{"formula": "CdSc2SnO6", "sg": "R3", "case": "in the MgSc2SnO6 lattice", "xc": "MS-B86bl", "hole mass (harmonic mean over directions) [m_e]": 1.692}
{"formula": "InHfTi2N4", "sg": "P2/m", "case": "+2.25% shear strain between [001] and [010]", "xc": "OFR2", "calculated band gap [eV]": 0.00}
{"formula": "C7H8Cl2O4", "sg": "C2", "xc": "r²SCAN+D3(BJ)-ATM", "volume [Å³/atom]": 11.3, "experiment": "volume = 11.42 Å³/atom (100 K, diffraction)"}
{"formula": "FeCuSi", "sg": "Cmcm", "case": "at p = 16 GPa", "xc": "HISS", "calculated band gap [eV]": 0.00}